{"compound": "CuKS₄TiZn", "space_group": "Ama2, no. 40", "method": "r²SCAN", "computed band gap [eV]": 2.03}
{"compound": "BN", "space_group": "P63/mmc", "method": "DD-RSH-CAM", "computed DD-RSH-CAM minimum direct gap minus fundamental gap [eV]": 0.75}
{"compound": "beryllium platinum bromide (BePtBr₆)", "space_group": "Cm, no. 8", "system": "substitutional Li impurity at the Be site", "method": "the study of a defect (r2SCAN+rVV10, against HSE06's band edges)", "impurity formation energy for a Fermi level at the center of the band gap [eV]": 0.60}
{"compound": "MoNb₂O₁₄S₂", "space_group": "R-3, no. 148", "method": "r2SCAN+rVV10", "net magnetic moment μ [μB/atom]": 0.00}
{"compound": "(100)-oriented dinickel germanide surface", "space_group": "Pnma, no. 62", "system": "no spin", "method": "r²SCAN", "work function Φ [eV]": 4.80}
{"compound": "GeMn₄P", "space_group": "Pnma, no. 62", "method": "r²SCAN", "cell volume per atom [Å3/atom]": 13.9}
{"compound": "Cd₅SeTe₄", "space_group": "P3m1, no. 156", "method": "HSE06", "computed band gap [eV]": 1.17, "experiment": "Cd5SeTe4 (alloy, F-43m): band gap 1.43 eV (photoluminescence)"}
{"compound": "bismuth sulphide", "space_group": "R-3m, no. 166", "method": "r²SCAN", "formation energy per atom [eV/atom]": -0.40, "experiment": "Bi2S3 (orthorhombic, Pnma): formation enthalpy -143.1 kJ/mol (298 K)"}
{"compound": "Bi₂S₂Se", "space_group": "R-3m, no. 166", "method": "r2SCAN+rVV10", "crystallographic density D_x [g/cm3]": 6.85, "decomposition energy ΔE_d (compound minus competing phases) [meV atom⁻¹]": 42, "cohesive energy E_c [eV/atom]": 3.18}
{"compound": "Na2SrMg(PO4)2", "space_group": "C2/c", "method": "HSE06", "computed smallest valence-to-conduction band separation at the same k-point [eV]": 7.12}
{"compound": "BaCl₂In₂O₆Sr₃", "space_group": "Pm, no. 6", "method": "r2SCAN+rVV10", "cell volume per atom [Å3/atom]": 18.1}
{"compound": "manganous oxide", "space_group": "I-4m2, no. 119", "method": "r2SCAN+U", "formation energy per atom [eV/atom]": -1.97, "experiment": "MnO (manganosite, Fm-3m): formation enthalpy -385.22 kJ/mol (298 K, calorimetry)"}
{"compound": "rhodium platinum germanide (RhPt₆Ge)", "space_group": "Amm2, no. 38", "method": "r²SCAN", "crystallographic density D_x [g/cm3]": 17.87, "decomposition energy ΔE_d (compound minus competing phases) [meV atom⁻¹]": 27, "cohesive energy E_c [eV/atom]": 5.59, "electronic density of states at the Fermi level N(E_F) [per eV per atom]": 0.89}
{"compound": "Pt2Ti4N3", "space_group": "P-3m1", "method": "r²SCAN", "formation energy per atom [eV/atom]": -1.53}
{"compound": "AsRuTe", "space_group": "P2₁/c, no. 14", "method": "r2SCAN+rVV10", "computed band gap [eV]": 1.10}
{"compound": "full-Heusler Na₂SbTl", "method": "r2SCAN+rVV10", "computed band gap [eV]": 0.75}